Calculated properties

formula  symmetry  system  functional  remark  result  measured
alpha-Al2O3  -  Al-site Sc, charge +1, spin 1/2, about C1 symmetry, nucleus: Sc with 6 O at 1.98 to 2.12 Å, part of the defect, 4.29 Å from the atom with the most spin  r²SCAN on HSE06 geometries  not checked against measurements  nuclear quadrupole coupling constant of ⁴⁵Sc -18.7 MHz  -
the gas-phase dissociation SbCl2(NHtBu) → SbCl2 + NHtBu  -  -  PBE0-D3(BJ)//ωB97X-D3(BJ)  not checked against measurements  ΔE_diss(0 K) 2.62 eV  -
hydroxylated m-HfO2(-111) with terminal and bridging OH coverages of 2.3 and 2.3 nm⁻²  -  S atom (in F3S; bonded to 3 F, and to O of the surface) of reacted SF4 (split into F3S (on O) and F (on Hf)), coverage 0.76 × 10¹⁴ cm⁻²  r²SCAN ΔSCF on r²SCAN+rVV10 geometries  not checked against measurements; other products may be lower; less sure, as electrons probably drifted into a level that the hole pulls down  ΔBE(S 2p3/2) vs. gas-phase SF4 (reference S bonded to 4 F) -3.13 eV; screening term in ΔE_B(S 2p3/2) relative to S bound to 4 F in SF4(g) -2.04 eV  -
low-density amorphous structure of InGaZnO4 at 5.53 grams per cubic centimetre  -  O atom (of a hydroxyl; neighbours Ga at 2.01 Å (which has 5 O), Zn at 2.02 Å (5 O), Ga at 2.21 Å (5 O); H at 0.976 Å; 0.98 Å from the defect) at two interstitial H from a split H2 (charge 0; as one H on metal and a hydroxyl; the metals nearest to either H are Zn at 1.6 Å, Ga at 2.4 Å, Zn at 2.5 Å, Ga at 2.6 Å and Zn at 2.7 Å)  HSE06 ΔSCF on r²SCAN geometries  a learned potential made the glass  O 1s core-level binding energy shift relative to the O average in the defect-free film 1.40 eV  -
β-N4Si3  -  Mg-Hf pair (Mg_Si–Hf_Si), lowest-energy configuration for each charge state  hybrid DFT (HSE06)  its two charges lie on unlike sites or axes; not checked against measurements  (0/-) level relative to the valence band maximum 0.83 eV; linear pressure coefficient of ε(0/-1) − E_VBM 10 meV/GPa; pressure coefficient of E_C − ε(0/-1) 4 meV/GPa  -
O2Zr  Pca21  polar orthorhombic structure, axes b < c < a  DFT (r2SCAN)  -  a 5.286 Å; lattice constant b 5.073 Å; c lattice constant 5.098 Å  a = 5.26, b = 5.068, c = 5.077 Å (diffraction, on the paper's own axes)
non-crystalline Ga-Zn oxide of metal composition Ga:Zn = 1:5  -  O atom (neighbours Ga at 1.85 Å (which has 3 O), Zn at 1.97 Å (4 O), Zn at 2.02 Å (4 O), Zn at 2.26 Å (5 O); 2.92 Å from the defect) at an O vacancy with one H 3.4 Å away (charge 0; as H on metal; the missing O was bonded to 1 Ga and 3 Zn; the metals nearest to the vacant site are Ga at 1.6 Å, Zn at 1.9 Å, Zn at 2.4 Å, Zn at 2.5 Å and Zn at 3.3 Å)  DFT (r2SCAN)  not checked against measurements; a learned potential made the glass; the structure isn't a minimum in HSE06; this form is never the stable one in HSE06  ¹⁷O isotropic hfcc -27.5 MHz; smallest-magnitude principal value of the ¹⁷O hyperfine tensor -12.4 MHz; ¹⁷O HFC tensor principal value of intermediate magnitude -12.6 MHz; largest-magnitude ¹⁷O A-tensor principal component -57.6 MHz  -
ordered Hf0.5Zr0.5O2  Pc  N-Al pair (N_O–Al_Hf), polar orthorhombic phase, Hf and Zr in alternate (001) planes, charge -1, spin 1/2, on the O site with 2 Hf and 1 Zr at a mean 2.11 Å, about C1 symmetry, nucleus: O with 1 Al at 1.99 Å, 1 Hf at 2.01 Å and 1 Zr at 2.14 Å, 2.64 Å from the atom with the most spin  hybrid DFT (HSE06)  this charge is never the stable one  smallest-magnitude principal value of the ¹⁷O hyperfine tensor -3.66 MHz; oxygen-17 hyperfine interaction tensor eigenvalue with the middle absolute value -3.82 MHz; principal component of A(¹⁷O) with the largest absolute value -16.4 MHz; core correction A_1c to the ¹⁷O Fermi-contact hyperfine coupling 3.18 MHz  -
GaN(0001) with 0.75 ML Cl (three per four top-layer Ga atoms)  -  one impact of a neutral 25 eV Ar atom, θ_i = 0°, aimed at a spot 0.1 Å from the highest-lying Ga atom, trajectory line 1.78 Å from Cl lying 1.8 Å above the top and 1.85 Å from Cl lying 1.8 Å above the top, T = 0 K, evaluated at the force maximum on the projectile  DFT (r2SCAN)  not checked against measurements; one trajectory, not a mean  E_pot relative to the resting slab plus the isolated projectile 10.87 eV  -
α-cristobalite SiO2(101) slab bearing 4.9 single silanols (≡Si-OH) per square nanometer of surface  -  band of the O-H stretch of weakly hydrogen-bonded OH bonded to Si (the lower in wavenumber of 2 such; one mode per cell) at the reacting site after the step Hf-O-H* + AlMe3 → Hf-O-AlMe2* + CH4 (earlier: HfCl4 binds at O-H and loses Cl as HCl, then H2O replaces the grafted group's Cl with OH, releasing HCl (three times)), 1.6 nm² surface cell  r²SCAN+rVV10  the product may have lower forms  average bond length for the stretching mode 0.967 Å; Cartesian spring constant between the bonded atoms along the internuclear axis 46.8 eV/Å²; hydrogen-bonded H···C separation 2.43 Å  -
GaN in the zinc blende structure with P on 2.08% of anion sites  -  Ga48PN47 periodic cell, no epitaxial constraint, relaxed lattice  r²SCAN+rVV10  the same calculation in HSE06 missed its lab check  computed VBM–CBM gap (counting any defect levels) 2.00 eV  -
TiSi2(001) (Strukturbericht C54, clean surface)  -  surface Si atom (bonded to Si and 4 Ti, and to C of the adsorbate; 0.1 Å above the adsorbate-free surface's top heavy atom) beside intact adsorbed RuCp2, coverage 0.64 × 10¹⁴ cm⁻²  r²SCAN ΔSCF on r²SCAN+rVV10 geometries  its lab check passed, but had no case like this; the thin slab distorts; the surface is metastable, as it has a lower form; partly dissociated, with a bond stretched by over 18%; a bond of the surface opens  BE(Si 2p3/2) relative to the Fermi edge with single-line experimental calibration 99.26 eV; ΔE_B(Si 2p3/2) relative to the substrate line 0.29 eV; initial-state contribution to the Si 2p3/2 core-level shift relative to the substrate peak 0.28 eV; screening component of the substrate-referenced silicon 2p3/2 binding-energy shift 0.01 eV  -
non-crystalline Ga-Zn oxide of metal composition Ga:Zn = 1:1  -  Ga atom (neighbours O at 1.86, 1.89, 1.91, 1.91 and 2.28 Å; nearest metal Zn at 2.99 Å; 2.0 Å from the defect) at an O vacancy (charge +2; the missing O was bonded to 2 Ga and 1 Zn; nearest metals Zn at 1.8 Å, Ga at 2.0 Å, Ga at 2.4 Å, Ga at 3.0 Å and Zn at 3.2 Å)  LAK on r²SCAN geometries  such values missed their lab check; a learned potential made the glass  ⁷¹Ga quadrupolar coupling constant C_Q -21.0 MHz; quadrupole asymmetry parameter η 0.31  -
Si(100)-(2×1), with one Cl on each dimer atom  -  etch step (*Si)2(*SiCl)SiCl + HCl(g) → (*Si)(*SiCl)SiCl2 + *SiH (HCl breaking the Si-Si back bond; doped with As; As in place of a subsurface Si, two bonds from the site), 1.18 nm² cell  HSE06-D3(BJ)//r²SCAN+rVV10  not checked against measurements; a state is metallic, and so sensitive to the k-mesh; its electronic state is in doubt  initial-state adsorption energy E_ad (negative for binding) -0.16 eV; E(product) − E(separated reactants) at the best site found 0.21 eV  -
NW  Pm-3m  S at a vacancy trap on the W sublattice, V_W-trapped S, 3 W/3 N coordination, host N relaxed away from lattice sites, V_W formation counted, referenced to S2(g) and pure W  DFT (r2SCAN)  not checked against measurements  heat of solution without zero-point correction 2.72 eV; zero-point-corrected energy of solution ΔE_sol 2.77 eV  -
neutral complex [Ba(OH)2(H2O)6] in water  -  distorted square antiprismatic, singlet  ωB97M-V/SMD//B3LYP-D4 with no outer waters  -  Wiberg index for the barium–hydroxide bond 0.04; Ba–OH2 Wiberg bond index 0.04  -
amorphous phase of In-Ga-Zn-O with 2:3:1 cation stoichiometry  -  O atom (neighbours Ga at 1.94 Å (which has 5 O), In at 2.07 Å (6 O), In at 2.16 Å (6 O); 3.02 Å from the defect) at interstitial H (charge -1; as H on metal; nearest metals In at 1.8 Å, Ga at 1.9 Å, In at 2.5 Å, Zn at 2.6 Å and In at 3.2 Å)  HSE06 ΔSCF on r²SCAN geometries  not checked against measurements; a learned potential made the glass; usually not the lowest form at this charge; without the cell's charged background, about 0.2 eV higher per unit of positive charge  O 1s core-level binding energy shift relative to the O average in the defect-free film -0.76 eV  -
CO2 adsorbed on germanium (100)-(2×1) terminated with one H per dimer atom  -  non-dissociative adsorption, θ = 0.78 nm⁻²  rev-vdW-DF2//r²SCAN+rVV10  not checked against measurements  adsorption energy E_ads (negative = exothermic) -0.15 eV  -
(0001) face of ruthenium with 25% of its hcp hollows filled by oxygen in a 2×2 superstructure  -  C atom (bonded to 3 H and C; one of 2 alike) of intact adsorbed HNEt2, coverage 0.99 × 10¹⁴ cm⁻²  PBEsol ΔSCF on r²SCAN+rVV10 geometries  its lab check passed, but had no case like this; the hole is probably overscreened in this small cell  BE(C 1s) relative to the Fermi edge with single-line experimental calibration 284.56 eV  -
single Bi adatom at a close-packed step of Mo(110)  -  -  transition-state theory on PBEsol with r²SCAN+rVV10's prefactor  the same calculation in r2SCAN+rVV10 missed its lab check on barriers  single-path rate of adatom descent at the step via the hopping mechanism at 25 °C 0.011 s⁻¹; single-path rate of adatom descent at the step via the hopping mechanism at 100 °C 7.2 s⁻¹; single-path rate of adatom descent at the step via the hopping mechanism at 250 °C 12000 s⁻¹; single-path rate of adatom descent at the step via the hopping mechanism at 400 °C 730000 s⁻¹  -
CSi  P63mc  interstitial Na at the (4,2) single Shockley stacking fault on the (0001) plane, 6H polytype, Zhdanov symbol read towards the Si-terminated face, charge state q = +1  HSE06 on r²SCAN geometries  not checked against measurements  E_seg to the most favorable site near the polar fault's center, referenced to the side where the guest is lower in energy (negative = binding) 0.046 eV  -
Al(N(CH3)2)3* → Al(N(CH3)2)2* + N(CH3)2* step on RuAl(100), Al-terminated, with a preadsorbed Ru layer of 22.3 atoms nm⁻²  -  supercell area of 1.61 nm²  harmonic transition-state theory on r²SCAN+rVV10//rev-vdW-DF2  the same calculation in rev-vdW-DF2 missed its lab check on clean surfaces' barriers; the program warned about an electronic state; the search may have missed a lower arrangement of the layer; may be too fast, as any rise to the separated fragments isn't counted  log10 k_f(200 °C) in s⁻¹ 5.5; log10 k_f(300 °C) in s⁻¹ 6.8; log10 k_f(400 °C) in s⁻¹ 7.7; log10 of the reaction probability per gas-surface collision at 300 °C 0.0  -
the reaction Ir(Me-amd)(CO)2* → Ir(CH3NC(CH3)NCH2)(CO)2* + H* on Ir(111) precovered with 23.6 B per nm²  -  1.61 nm² cell, Me-amd: N,N'-dimethylacetamidinate  r²SCAN+rVV10//rev-vdW-DF2  the same calculation in rev-vdW-DF2 missed its lab check on clean surfaces' barriers; the surface itself rearranges; the layer rearranges into a higher form than its reference, and a lower one may exist; the search may have missed a lower arrangement of the layer; the barrier may be too low, as DFT didn't follow the whole path; the clean surface's cell may differ in width  ΔE_TS relative to the clean surface (gas-phase reference for both) 1.02 eV  -
gaseous VCp(OH)⁺  -  cation of: (cyclopentadienyl)(hydroxo)vanadium  ωB97M-V//ωB97X-D3(BJ)  -  ground-state spin multiplicity (2S + 1) 3  -
amorphous Al2O3/amorphous In3GaZn2O8 heterostructure  -  added C atom (bonded to 2 O at 1.25 to 1.30 Å and 1 In at 2.17 Å; 0.4 Å into the amorphous Al2O3 from the interface) at C on O's site with added H (charge +5; 0.7 Å into the amorphous In3GaZn2O8 from the interface) in a stack  HSE06 ΔSCF  atoms' shifts narrowly missed their lab check; one small model of the interface; includes a wider rearrangement of the stack; an unsure alignment; atoms move off their sites  core-level C 1s binding energy (on a scale that puts the mean O 1s line of the amorphous Al2O3 at 531 eV, calibrated to one measured line of each element) 288.54 eV  -
the gas-phase protolysis BCl3 + CH3C(O)OH → BCl2OC(CH3)(O) + HCl  -  -  ωB97X-D3(BJ)  -  B–Cl bond distance (reacting bond, first reactant) 1.74 Å; Mayer bond order of the first reactant's reacting boron–chlorine bond 1.33; Hirshfeld atomic charge on boron in reactant 1 0.16 e; H–O bond length (reacting bond, second reactant) 0.97 Å; BO_Mayer(H–O) of the reacting bond in reactant 2 0.95  -
MoN  Pnma  vanadium diffusing by the vacancy mechanism, on the Mo site, paired with a V_Mo, axes b < c < a  PBEsol on r²SCAN geometries  not checked against measurements; the perfect host can distort, which makes this less sure; activation energies built on it missed their lab check  E_m along [010] 2.63 eV; upper estimate of the hopping barrier for two-dimensional migration within the (100) plane 2.79 eV; E_m (3D), upper bound 3.26 eV; energy of the highest solute–vacancy exchange transition state above the lowest-energy solute–vacancy pair 2.44 eV  -
O vacancy close to the Al0.25Ga0.75N(0001)/Al2O3 interface  -  2.7 Å into the amorphous Al2O3 from interface 1, the Ga face, (0001), of Al0.25Ga0.75N against Al2O3, total charge +2, reaction: H in the O vacancy + H on a nearby anion → the vacancy + H2  HSE06 + transition-state theory with a kT/h prefactor  one path at one site in one model; not checked against measurements  log10 k_f (k_f in s⁻¹, ZPE-corrected) at 125 °C -1.1; log10 k_f (k_f in s⁻¹, ZPE-corrected) at 400 °C 4.8  -
quartz-type GeO2  -  migration of the C_O–V_O pair, path: the lowest for long-range travel, charge 0  DFT (r2SCAN)  not checked against measurements  diffusion energy barrier 2.63 eV  -
reaction CH* → C* + H* on Ni-terminated δ-Ni2Si(100) (axes b < a < c) precovered with 13.4 Si per nm²  -  supercell area of 1.05 nm²  optB88-vdW//rev-vdW-DF2  not checked against measurements; the surface itself rearranges  reaction energy for separately adsorbed reactants and products 0.55 eV  -
the reaction Rh(Me-amd)(CO)2* → Rh(CH3NC(CH3)NCH2)(CO)2* + H* on Rh(111) precovered with 1.9 Me-amd per nm²  -  1.57 nm² cell, Me-amd: N,N'-dimethylacetamidinate  r²SCAN+rVV10//rev-vdW-DF2  the same calculation in rev-vdW-DF2 missed its lab check on clean surfaces' barriers; the slab's lower magnetic state isn't used; it binds differently on the clean surface  ΔE_TS relative to the clean surface (gas-phase reference for both) 0.24 eV  -
otherwise clean Si0.5Ge0.5(001)-(2×1) coherently strained to Si (−2.0% strain)  -  reaction SiCl2* → SiCl* + Cl* (decomposition of an adsorbed fragment; the group's Cl moves to a surface Si atom that is two bonds from its site) bridging the two atoms of one dimer (Si and Si), 2.36 nm² supercell  RPBE//r²SCAN+rVV10  r2SCAN+rVV10 missed its lab check on barriers; may be too high, as neighbouring dimers tilt alike at a saddle; one random arrangement of the alloy  activation energy 0.44 eV  -